{"compound": "monoclinic Ag2Te", "method": "Meep, on r²SCAN+rVV10", "polarization contrast ratio of the wire grid at a wavelength of 365 nm [dB]": 35.1, "WGP transmittance T at λ = 365 nm [%]": 64}
{"compound": "In2S3", "space_group": "R-3c", "method": "DFT-r2SCAN", "phonon thermal conductivity κph in the direction where it is highest, from the Boltzmann equation with r2SCAN at room temperature [W/(m·K)]": 4.41}
{"compound": "Fe5Pt", "space_group": "Cmmm", "method": "DFT-r2SCAN", "bulk modulus B0 [GPa]": 196}
{"compound": "Ba5Sb2O2", "space_group": "P4/mmm", "method": "DFT-r2SCAN", "calculated Eg [eV]": 0.64}
{"compound": "ilmenite-type CuVO3", "space_group": "R-3", "method": "DFT-r2SCAN", "phonon thermal conductivity κph in the direction where it is highest, from the Boltzmann equation with r2SCAN at room temperature [W/(m·K)]": 4.72}
{"compound": "TiSnO4", "space_group": "P-421m", "method": "r²SCAN+U", "magnetic moment per atom [Bohr magnetons per atom]": 0.00}
{"compound": "Co3Pd8", "space_group": "C2/m", "method": "DFT-r2SCAN", "calculated Eg [eV]": 0.00}
{"compound": "Cu2HgSiSe3S", "space_group": "Cm", "method": "DFT-HSE06", "calculated min. direct gap [eV]": 1.11}
{"compound": "Ag2CdSiSe2S2", "space_group": "C2", "method": "HSE06 with spin-orbit coupling where it matters, at 300 K", "density of states effective mass of holes calculated with the HSE06 hybrid functional [m₀]": 1.69}
{"compound": "Pd2NbAl", "space_group": "P4/mmm", "method": "DFT-r2SCAN", "bulk modulus B0 [GPa]": 191}
{"compound": "Cu2NiO3", "space_group": "Pmmn", "system": "temperature: 300, grain: 1", "method": "Boltzmann equation in r²SCAN+U", "remark": "without scattering by spins", "κl,avg (300 K, phonon BTE, r2SCAN+U) [W/(m·K)]": 20.42, "κ_lat along the lowest-conductivity axis (T = 300 K, BTE, r²SCAN+U) [W/(m·K)]": 15.62, "ratio of κph along the most conductive direction to that along the least conductive (300 K, Boltzmann equation, r²SCAN+U)": 1.63, "orientationally averaged lattice thermal conductivity κ_lat including grain-boundary scattering (d = 1 nm, T = 300 K, r²SCAN+U, BTE) [W/(m·K)]": 1.59}
{"compound": "RbLuZnSe3", "space_group": "Cmcm", "method": "DD-RSH-CAM with spin-orbit coupling", "calculated Eg [eV]": 3.64}
{"compound": "wurtzite GaN", "method": "DFT-HSE06", "maximum directional lattice thermal conductivity κ_lat at room temperature (BTE with HSE06 force constants) [W/(m·K)]": 237.08, "increase in lattice thermal conductivity on isotopic purification at room temperature (HSE06) [%]": 36.0}
{"compound": "Hf2Se3S3", "space_group": "Pm", "system": "temperature: 300", "method": "Boltzmann equation in the hybrid HSE06+D3", "orientationally averaged κph at room temperature from the BTE with HSE06 force constants [W/(m·K)]": 9.31, "lattice thermal conductivity along the least conductive direction at room temperature (BTE, HSE06) [W/(m·K)]": 1.59, "anisotropy factor κ_lat(max)/κ_lat(min) at room temperature from the BTE with the HSE06 hybrid functional": 11.03, "HSE06 mean relative line width of the phonon modes at room temperature from the Peierls-Boltzmann equation [%]": 0.89, "ratio of coherences' conductivity κC to total lattice thermal conductivity at room temperature (Boltzmann equation, HSE06) [%]": 0.82}
{"compound": "Mg3Ir2P2", "space_group": "Cmcm", "method": "DFT-r2SCAN", "heat of formation [eV per atom]": -0.66}
{"compound": "PdPtTe3", "space_group": "R-3m", "method": "Ziman's formula (on r²SCAN's electron-phonon coupling, with PBEsol's spin-orbit correction)", "d ln ρe-ph/dT at room temperature (r2SCAN, SOC-corrected where applicable) [% per K]": 0.346}
{"compound": "TiTeSe", "space_group": "P3m1", "method": "r²SCAN+D4", "magnetic moment per atom [Bohr magnetons per atom]": 0.00}
{"compound": "Pt4Au5", "space_group": "I4/mmm", "method": "r²SCAN, from the optical spectrum", "intraband plasma frequency [eV]": 6.27}
{"compound": "Bi2MgTe4", "space_group": "R-3m", "method": "phonons at Γ and the response to a field (r²SCAN+rVV10)", "low-frequency dielectric constant used as input to AMSET": 48.5, "effective POP energy [meV]": 18}
{"compound": "FeSi2", "space_group": "Cmce", "method": "DFT-r2SCAN", "shear modulus G [GPa]": 147, "elastic modulus [GPa]": 354, "observed": "Young's modulus = 205 GPa"}
{"compound": "K2Cu3Ge4SiO14", "space_group": "P-1", "system": "temperature: 300, grain: 20", "method": "Boltzmann equation in r²SCAN+U", "remark": "without scattering by spins", "κl,avg (300 K, phonon BTE, r2SCAN+U) [W/(m·K)]": 2.15, "κ_lat along the lowest-conductivity axis (T = 300 K, BTE, r²SCAN+U) [W/(m·K)]": 1.18, "ratio of κph along the most conductive direction to that along the least conductive (300 K, Boltzmann equation, r²SCAN+U)": 2.47, "average lattice thermal conductivity at room temperature for a grain size of 20 nm (r2SCAN+U) [W/(m·K)]": 1.41}
{"compound": "Li4Al3Cr3Sb2O16", "space_group": "Cm", "method": "r²SCAN+U, with HSE06's ε∞", "static dielectric constant ε0": 8.9}
{"compound": "Co2Pt3", "space_group": "I4/mmm", "method": "G0W0@r²SCAN", "inelastic lifetime τ of 2 eV electrons in the G0W0 approximation [fs]": 3.2, "electron λ_inel (2 eV, G₀W₀) [nm]": 3.1, "electron λ_inel (5 eV, G₀W₀) [nm]": 1.94, "hot-hole lifetime at 2 eV (G0W0) [fs]": 3.7, "hot-hole inelastic mean free path λh at 2 eV from one-shot GW [nm]": 1.1}
{"compound": "Sc4Co4Ge7", "space_group": "I4/mmm", "method": "DFT-r2SCAN", "width of the energy window where the principal components of Re ε differ in sign [eV]": 0.00, "chroma √(a*² + b*²)": 2, "L*": 74, "a* value": 1, "CIELAB b*": 2, "plasma energy (minimum over polarisation directions) [eV]": 1.32}
{"compound": "ZrNbB3", "space_group": "Cmcm", "method": "linear response in r²SCAN", "electron-phonon coupling constant λ": 0.18}
{"compound": "In3AlCl6", "space_group": "Cmc2_1", "system": "(130) face", "method": "r²SCAN+rVV10", "surface energy γ [J m-2]": 0.17}
{"compound": "Sc2GeCl2", "space_group": "R-3m", "method": "r²SCAN with spin-orbit coupling", "electronic band gap (r2SCAN meta-GGA, SOC included) [eV]": 0.00}
{"compound": "InGaAsP", "space_group": "R3m", "method": "AMSET without the carriers' screening of phonons (r²SCAN's bands fitted to HSE06's, with spin-orbit coupling)", "p-type carrier mobility at 600 K computed with AMSET [cm² V⁻¹ s⁻¹]": 124, "p-type PF_max (AMSET, 600 K) [μW/(cm K²)]": 19.7, "p-type Seebeck coefficient S (10¹⁹ cm⁻³, 600 K, AMSET) [uV/K]": 298, "p-type zT_max at 600 K for an assumed κ_lat": 0.64, "AMSET hole mobility along the second-best axis at 600 K [cm² V⁻¹ s⁻¹]": 172, "inverse hole lifetime due to polar phonons in the impurity-free crystal at 600 K [per ps]": 32.4}
{"compound": "BaPdGe2", "space_group": "Cmcm", "system": "(150) face", "method": "DFT-r2SCAN", "surface energy γ [J m-2]": 0.72}
{"compound": "Fe3Si", "space_group": "Pm-3n", "method": "DFT-r2SCAN", "shear modulus G [GPa]": 103, "elastic modulus [GPa]": 259, "observed": "Fe3Si (Fm-3m): shear modulus = 88 GPa (experimental value quoted from Rausch and Kayser), Young's modulus = 203.07 GPa"}
{"compound": "Co7Pd", "space_group": "P-6m2", "method": "r²SCAN, with independent particles", "extinction coefficient k of the film at 193 nm": 1.81, "n (film, λ = 193 nm)": 1.15, "thickness for OD 3 at 193 nm [nm]": 62}
{"compound": "Sr2InTaO6", "space_group": "P21/c", "method": "DFT-r2SCAN", "calculated Eg [eV]": 4.79, "observed": "band gap = 3.84 eV (powder, diffuse reflectance)"}